DFT results

Calculations on Al4TeSeS2 (P3m1) with PBE+D3(BJ) yield a hole effective mass (harmonic mean over directions) of 0.307 m0.

Calculations on WMoGe<sub>2</sub>Si<sub>2</sub> (P4mm, no. 99) with PET-OMat-S (machine-learned potential) yield a formation enthalpy of -0.19 eV/atom.

Calculations on HfTiSi<sub>2</sub> (hafnium titanium silicide) (Cmmm, no. 65) with r2SCAN yield an average DOS within approximately ±0.2 eV of the Fermi level of 0.464 states/eV per atom.

With r2SCAN+D3(BJ), we obtain for NbMoS<sub>4</sub> (niobium molybdenum sulfide) (P-3m1, no. 164) (-0.8% biaxial strain in the (0001) plane) an energy difference ΔE with respect to the unstrained lattice of 2.215 meV atom⁻¹ and a direction-averaged in-plane stress σ<sub>ip</sub> (positive for tension) of -2.224 GPa.

Calculations on KLuS<sub>2</sub> (potassium lutetium sulfide) (R-3m, no. 166) (at 0.5 GPa) with MACE-MPA-0 (machine-learned potential) yield an average volume per atom of 24.8 Å3/atom. In the lab, KLuS2 (R-3m) at ambient pressure shows a volume of 24.61 Å³/atom (301 K, diffraction).

Calculations on Ga<sub>3</sub>Sc<sub>2</sub>AlPN<sub>5</sub> (P3, no. 143) (+4.5% biaxial strain in the (11-20) plane) with LDA yield a hole effective mass (harmonic mean over directions) of 0.421 m0.

Calculations on YGa2N3 (P3m1) with PBEsol yield an effective mass of electrons of 0.15 m0.

Calculations on Sc<sub>3</sub>In<sub>2</sub>N<sub>5</sub> (scandium indium nitride) (R-3m, no. 166) with PBE yield a lattice parameter a of 3.264 Å, a lattice parameter c of 39.33 Å, a crystal density of 5.966 g/cm³, a mean nearest-neighbour distance of 2.276 Å, a shortest Sc–neighbor distance in the first coordination shell of 2.255 Å and a maximum distance from Sc to its first-shell neighbors of 2.288 Å.

Calculations on RuPd2NiGe2 (P-4m2) (+1% biaxial strain in the (001) plane, other dimensions held) with r2SCAN yield an average DOS within approximately ±0.2 eV of the Fermi level of 0.706 states/eV per atom, an energy difference ΔE with respect to the unstrained lattice of 2.844 meV atom⁻¹ and a direction-averaged in-plane stress σ<sub>ip</sub> (positive for tension) of 3.147 GPa.

With PET-OMat-S (machine-learned potential), we obtain for hcp Re (P6<sub>3</sub>/mmc, no. 194) an isotropic shear modulus μ (Hill approximation) of 141.0 GPa, an aggregate Young's modulus Y (VRH) of 370.5 GPa, an elastic constant C<sub>11</sub> of 516.2 GPa, an elastic constant C<sub>12</sub> of 254.2 GPa, an elastic constant C<sub>13</sub> of 221.9 GPa and an elastic constant C<sub>33</sub> of 550.1 GPa. Measurements on Re (P63/mmc) find a shear modulus of 179 GPa (polycrystal, 293 K), a Young's modulus of 469 GPa (297 K), a C11 of 644.5 GPa (hexagonal, single crystal, 293 K, ultrasonic), a C12 of 270 GPa (single crystal, 298 K), a C13 of 207.8 GPa (hexagonal, single crystal, 298 K) and a C33 of 683 GPa (hexagonal, single crystal, 298 K).

Calculations on CsCl-type LaCd with PBEsol yield an average DOS within approximately ±0.2 eV of the Fermi level of 1.288 states/eV per atom, a Fermi-surface average of v<sub>F</sub> of 3.345 10⁵ m/s, an isotropic shear modulus μ (Hill approximation) of 18.69 GPa, an aggregate Young's modulus Y (VRH) of 49.93 GPa, an elastic constant C<sub>11</sub> of 59.36 GPa and an elastic constant C<sub>12</sub> of 46.30 GPa.

Calculations on KNaTaNbO6 (Pmmm) with MACE-MPA-0 (machine-learned potential) yield an average volume per atom of 13.0 Å3/atom.

With GFN1-xTB (tight binding), we obtain for GeSi<sub>5</sub>N<sub>8</sub> (Pm, no. 6) (+1% biaxial strain in the (010) plane) an average volume per atom of 11.7 Å3/atom.

With r2SCAN, we obtain for NbMo intermetallic (Cmmm, no. 65) an average DOS within approximately ±0.2 eV of the Fermi level of 0.601 states/eV per atom and a Fermi-surface average of v<sub>F</sub> of 7.729 10⁵ m/s.

With optB88-vdW, we obtain for 1T-HfS2 (P-3m1) (+1.12% shear strain between [1-100] and [11-20]) a lowest ω<sub>opt</sub>(Γ) (< 0 if imaginary) of 135.7 cm^-1.

With r2SCAN, we obtain for Li2O (Pn-3m) a calculated band gap of 3.29 eV. In experiments on Li2O (Fm-3m), the band gap is 8.0 eV (single crystal).